Computed values

Compound  Space group  System  Method  Result  expt.
silicon monoselenide (SiSe)  Cmc2<sub>1</sub>  -  r2SCAN+D4  lattice thermal conductivity in r2SCAN with dispersion forces at 300 K in the best direction 15.1 W/(m K)  -
tetragonal bismuth oxychloride  P4/nmm  temperature: 300  r2SCAN+rVV10  lattice thermal conductivity in r2SCAN with dispersion forces at 300 K in the best direction 5.3 W/(m K); mean lattice thermal conductivity with one isotope of each element at 300 K by the Boltzmann equation in r2SCAN 4.03 W/(m K); share of the heat-carrying phonons' scattering that is by four-phonon collisions at 300 K by the Boltzmann equation in r2SCAN 9.0 %; free path beyond which half of the heat is carried at 300 K by the Boltzmann equation in r2SCAN 13.1 nm; lattice thermal conductivity along a at 300 K by the Boltzmann equation in r2SCAN 5.29 W/(m K); lattice thermal conductivity along b at 300 K by the Boltzmann equation in r2SCAN 5.29 W/(m K)  thermal conductivity 1.2 W/(m K) (polycrystal, in the basal plane, 295 K)
Mg<sub>3</sub>H<sub>4</sub>O  Cmcm  -  r2SCAN+rVV10  lattice thermal conductivity in r2SCAN with dispersion forces at 300 K in the best direction 21.4 W/(m K)  -
MgSi2H2Br2  R-3m  temperature: 300  r2SCAN+rVV10  lattice thermal conductivity in r2SCAN with dispersion forces at 300 K in the best direction 6.2 W/(m K); mean lattice thermal conductivity with one isotope of each element at 300 K by the Boltzmann equation in r2SCAN 4.50 W/(m K); share of the heat-carrying phonons' scattering that is by four-phonon collisions at 300 K by the Boltzmann equation in r2SCAN 23.0 %; free path beyond which half of the heat is carried at 300 K by the Boltzmann equation in r2SCAN 12.9 nm  -
Sn<sub>2</sub>BNSe<sub>2</sub>  P2<sub>1</sub>  temperature: 300  r2SCAN+rVV10  lattice thermal conductivity in r2SCAN with dispersion forces at 300 K in the best direction 13.2 W/(m K); mean lattice thermal conductivity with one isotope of each element at 300 K by the Boltzmann equation in r2SCAN 10.52 W/(m K); share of the heat-carrying phonons' scattering that is by four-phonon collisions at 300 K by the Boltzmann equation in r2SCAN 11.3 %; free path beyond which half of the heat is carried at 300 K by the Boltzmann equation in r2SCAN 26.6 nm  -
GaAlSi2Se2  P-3m1  temperature: 300  r2SCAN+D4  lattice thermal conductivity in r2SCAN with dispersion forces at 300 K in the best direction 28.4 W/(m K); mean lattice thermal conductivity with one isotope of each element at 300 K by the Boltzmann equation in r2SCAN 21.06 W/(m K); share of the heat-carrying phonons' scattering that is by four-phonon collisions at 300 K by the Boltzmann equation in r2SCAN 6.8 %; free path beyond which half of the heat is carried at 300 K by the Boltzmann equation in r2SCAN 91.1 nm; lattice thermal conductivity along a at 300 K by the Boltzmann equation in r2SCAN 28.37 W/(m K); lattice thermal conductivity along b at 300 K by the Boltzmann equation in r2SCAN 28.37 W/(m K)  -
Bi<sub>2</sub>O<sub>2</sub>ICl  Pmma  temperature: 300  r2SCAN+rVV10  lattice thermal conductivity in r2SCAN with dispersion forces at 300 K in the best direction 4.0 W/(m K); mean lattice thermal conductivity with one isotope of each element at 300 K by the Boltzmann equation in r2SCAN 2.77 W/(m K); share of the heat-carrying phonons' scattering that is by four-phonon collisions at 300 K by the Boltzmann equation in r2SCAN 9.0 %; free path beyond which half of the heat is carried at 300 K by the Boltzmann equation in r2SCAN 26.9 nm; lattice thermal conductivity along a at 300 K by the Boltzmann equation in r2SCAN 4.02 W/(m K); lattice thermal conductivity along b at 300 K by the Boltzmann equation in r2SCAN 3.85 W/(m K)  -
TaOBr<sub>2</sub>  Pmmn  temperature: 300  r2SCAN+rVV10  lattice thermal conductivity in r2SCAN with dispersion forces at 300 K in the best direction 12.8 W/(m K); mean lattice thermal conductivity with one isotope of each element at 300 K by the Boltzmann equation in r2SCAN 8.24 W/(m K); share of the heat-carrying phonons' scattering that is by four-phonon collisions at 300 K by the Boltzmann equation in r2SCAN 12.0 %; free path beyond which half of the heat is carried at 300 K by the Boltzmann equation in r2SCAN 23.6 nm; lattice thermal conductivity along a at 300 K by the Boltzmann equation in r2SCAN 0.63 W/(m K); lattice thermal conductivity along b at 300 K by the Boltzmann equation in r2SCAN 12.83 W/(m K)  -
WAl<sub>2</sub>SiON<sub>4</sub>  P6<sub>3</sub>mc  -  r2SCAN+rVV10  lattice thermal conductivity in r2SCAN with dispersion forces at 300 K in the best direction 191.6 W/(m K)  -
ZrTiS6  Pm  -  r2SCAN+rVV10  lattice thermal conductivity in r2SCAN with dispersion forces at 300 K in the best direction 11.2 W/(m K)  -
TmOBr  P4/nmm  temperature: 300  r2SCAN+D4  lattice thermal conductivity in r2SCAN with dispersion forces at 300 K in the best direction 8.5 W/(m K); mean lattice thermal conductivity with one isotope of each element at 300 K by the Boltzmann equation in r2SCAN 5.95 W/(m K); share of the heat-carrying phonons' scattering that is by four-phonon collisions at 300 K by the Boltzmann equation in r2SCAN 14.0 %; free path beyond which half of the heat is carried at 300 K by the Boltzmann equation in r2SCAN 11.6 nm; lattice thermal conductivity along a at 300 K by the Boltzmann equation in r2SCAN 8.53 W/(m K); lattice thermal conductivity along b at 300 K by the Boltzmann equation in r2SCAN 8.53 W/(m K)  -
tungsten sulfoselenide (WSeS)  Pm  -  r2SCAN+rVV10  lattice thermal conductivity in r2SCAN with dispersion forces at 300 K in the best direction 81.2 W/(m K)  -